First-principles data

According to a learned potential, harmonic, on a structure that the potential relaxed and DFT didn't, the Zr-Al compound Zr3Al2 [P4/mbm] has a lowest Γ-point optical phonon frequency from a machine-learned potential (negative if imaginary) of 101 1/cm, a MLIP highest zone-center phonon frequency without the non-analytical correction of 396 1/cm, a MLIP-predicted frequency of the softest cell-doubling mode (negative for an unstable mode) of -62 1/cm, a MLIP minimum phonon frequency ω_min (negative if imaginary, otherwise 0) of -62 1/cm and a maximum phonon frequency (machine-learning potential) of 396 1/cm. At the a learned potential, harmonic, on a structure that the potential relaxed and DFT didn't level, CsAuGe2Cl6 [Pa-3] shows a lowest Γ-point optical phonon frequency from a machine-learned potential (negative if imaginary) of 24 1/cm, a MLIP highest zone-center phonon frequency without the non-analytical correction of 405 1/cm, a MLIP-predicted frequency of the softest cell-doubling mode (negative for an unstable mode) of 18 1/cm, a MLIP minimum phonon frequency ω_min (negative if imaginary, otherwise 0) of 0 1/cm, a maximum phonon frequency (machine-learning potential) of 405 1/cm and a mean phonon frequency ⟨ω⟩ (MLIP) of 154 1/cm. According to a learned potential, harmonic, on a structure that the potential relaxed and DFT didn't, ordered Na0.5Li1.5BeF4 [Amm2] (element: Li) has a lowest Γ-point optical phonon frequency from a machine-learned potential (negative if imaginary) of -32 1/cm, a MLIP highest zone-center phonon frequency without the non-analytical correction of 942 1/cm, a MLIP-predicted frequency of the softest cell-doubling mode (negative for an unstable mode) of -45 1/cm, a MLIP minimum phonon frequency ω_min (negative if imaginary, otherwise 0) of -45 1/cm and a maximum phonon frequency (machine-learning potential) of 989 1/cm. According to a learned potential, harmonic, on a structure that the potential relaxed and DFT didn't, Na9CoGe6O18 [R3c] has a lowest Γ-point optical phonon frequency from a machine-learned potential (negative if imaginary) of 73 1/cm, a MLIP highest zone-center phonon frequency without the non-analytical correction of 913 1/cm, a MLIP-predicted frequency of the softest cell-doubling mode (negative for an unstable mode) of 62 1/cm, a MLIP minimum phonon frequency ω_min (negative if imaginary, otherwise 0) of 0 1/cm, a maximum phonon frequency (machine-learning potential) of 917 1/cm and a mean phonon frequency ⟨ω⟩ (MLIP) of 365 1/cm. At the a learned potential, harmonic, on a structure that the potential relaxed and DFT didn't level, LiGaAl2O5 (lithium gallium aluminum oxide) [Ima2] shows a lowest Γ-point optical phonon frequency from a machine-learned potential (negative if imaginary) of -150 1/cm, a MLIP highest zone-center phonon frequency without the non-analytical correction of 866 1/cm, a MLIP-predicted frequency of the softest cell-doubling mode (negative for an unstable mode) of -104 1/cm, a MLIP minimum phonon frequency ω_min (negative if imaginary, otherwise 0) of -150 1/cm and a maximum phonon frequency (machine-learning potential) of 967 1/cm. According to a learned potential, harmonic, on a structure that the potential relaxed and DFT didn't, KBaGaIrO6 [F-43m] has a lowest Γ-point optical phonon frequency from a machine-learned potential (negative if imaginary) of 149 1/cm, a MLIP highest zone-center phonon frequency without the non-analytical correction of 799 1/cm, a MLIP-predicted frequency of the softest cell-doubling mode (negative for an unstable mode) of 92 1/cm, a MLIP minimum phonon frequency ω_min (negative if imaginary, otherwise 0) of 0 1/cm, a maximum phonon frequency (machine-learning potential) of 799 1/cm and a mean phonon frequency ⟨ω⟩ (MLIP) of 311 1/cm. At the a learned potential, harmonic, on a structure that the potential relaxed and DFT didn't level, Hg2BeCl4 [Pnma] shows a lowest Γ-point optical phonon frequency from a machine-learned potential (negative if imaginary) of -15 1/cm, a MLIP highest zone-center phonon frequency without the non-analytical correction of 622 1/cm, a MLIP-predicted frequency of the softest cell-doubling mode (negative for an unstable mode) of -13 1/cm, a MLIP minimum phonon frequency ω_min (negative if imaginary, otherwise 0) of -15 1/cm and a maximum phonon frequency (machine-learning potential) of 673 1/cm. As measured, TaP (I41md) has a highest zone-centre phonon of 411 cm⁻¹ (single crystal, Raman at room temperature). According to a learned potential, harmonic, on a structure that the potential relaxed and DFT didn't, TaP (tantalum phosphide) [P-6m2] has a lowest Γ-point optical phonon frequency from a machine-learned potential (negative if imaginary) of 341 1/cm, a MLIP highest zone-center phonon frequency without the non-analytical correction of 371 1/cm, a MLIP-predicted frequency of the softest cell-doubling mode (negative for an unstable mode) of 107 1/cm, a MLIP minimum phonon frequency ω_min (negative if imaginary, otherwise 0) of 0 1/cm, a maximum phonon frequency (machine-learning potential) of 418 1/cm and a mean phonon frequency ⟨ω⟩ (MLIP) of 259 1/cm. According to a learned potential, harmonic, on a structure that the potential relaxed and DFT didn't, the Cu-Ga compound CuGa4 [I4/mmm] has a lowest Γ-point optical phonon frequency from a machine-learned potential (negative if imaginary) of 27 1/cm, a MLIP highest zone-center phonon frequency without the non-analytical correction of 252 1/cm, a MLIP-predicted frequency of the softest cell-doubling mode (negative for an unstable mode) of 23 1/cm, a MLIP minimum phonon frequency ω_min (negative if imaginary, otherwise 0) of 0 1/cm, a maximum phonon frequency (machine-learning potential) of 252 1/cm and a mean phonon frequency ⟨ω⟩ (MLIP) of 126 1/cm. At the a learned potential, harmonic, on a structure that the potential relaxed and DFT didn't level, SrMn(CO3)2 [P-31c] shows a lowest Γ-point optical phonon frequency from a machine-learned potential (negative if imaginary) of 76 1/cm, a MLIP highest zone-center phonon frequency without the non-analytical correction of 1451 1/cm, a MLIP-predicted frequency of the softest cell-doubling mode (negative for an unstable mode) of 20 1/cm, a MLIP minimum phonon frequency ω_min (negative if imaginary, otherwise 0) of 0 1/cm, a maximum phonon frequency (machine-learning potential) of 1585 1/cm and a mean phonon frequency ⟨ω⟩ (MLIP) of 539 1/cm. According to a learned potential, harmonic, on a structure that the potential relaxed and DFT didn't, Ag2NOF7 [P1] (element: O) has a lowest Γ-point optical phonon frequency from a machine-learned potential (negative if imaginary) of 56 1/cm, a MLIP highest zone-center phonon frequency without the non-analytical correction of 2356 1/cm, a MLIP-predicted frequency of the softest cell-doubling mode (negative for an unstable mode) of 25 1/cm, a MLIP minimum phonon frequency ω_min (negative if imaginary, otherwise 0) of 0 1/cm, a maximum phonon frequency (machine-learning potential) of 2358 1/cm and a mean phonon frequency ⟨ω⟩ (MLIP) of 327 1/cm. According to a learned potential, harmonic, on a structure that the potential relaxed and DFT didn't, NaSr4B10O18Cl3 [P42nm] has a lowest Γ-point optical phonon frequency from a machine-learned potential (negative if imaginary) of -33 1/cm, a MLIP highest zone-center phonon frequency without the non-analytical correction of 1507 1/cm, a MLIP-predicted frequency of the softest cell-doubling mode (negative for an unstable mode) of -29 1/cm, a MLIP minimum phonon frequency ω_min (negative if imaginary, otherwise 0) of -33 1/cm and a maximum phonon frequency (machine-learning potential) of 1511 1/cm. According to a learned potential, harmonic, on a structure that the potential relaxed and DFT didn't, the Zr-Al compound Zr2Al [P63/m] has a lowest Γ-point optical phonon frequency from a machine-learned potential (negative if imaginary) of 20 1/cm, a MLIP highest zone-center phonon frequency without the non-analytical correction of 305 1/cm, a MLIP-predicted frequency of the softest cell-doubling mode (negative for an unstable mode) of 57 1/cm, a MLIP minimum phonon frequency ω_min (negative if imaginary, otherwise 0) of 0 1/cm, a maximum phonon frequency (machine-learning potential) of 305 1/cm and a mean phonon frequency ⟨ω⟩ (MLIP) of 183 1/cm.